Calculated properties

InAlZnO4 (space group R3m), +2% biaxial strain in (0001), no Poisson relaxation / SevenNet-0 (machine-learned potential) / energy relative to the unstrained cell: 9.990 meV/atom / mean in-plane stress, positive in tension: 6.571 GPa
zinc-blende beryllium sulfide / DFT (PBEsol) / shear modulus (Hill average): 66.08 GPa / Young's modulus (Hill average): 161.5 GPa / elastic constant C11: 159.8 GPa / elastic constant C12: 65.48 GPa / elastic constant C44: 82.81 GPa
ZrTiO4 (space group Cmmm), +3% uniaxial strain along [001] / GW (G₀W₀@LDA) / calculated smallest direct gap: 3.837 eV; vs measured: unstrained ZrTiO4 (alloy, Pbcn): band gap 3.65 eV (diffuse reflectance at room temperature)
AuCrS2 (space group R3m) / PW91 / net moment: 0.75 μB/atom